wurtzite MgTe in P63mc, No. 186 by MS2 -> ΔHf -0.94 eV atom⁻¹ [measured: formation enthalpy -209.3 kJ/mol (wurtzite, 298 K)]
B2 ScPt in Pm-3m by revTPSS -> ΔHf -1.16 eV atom⁻¹ [measured: formation enthalpy -1.086 eV/atom]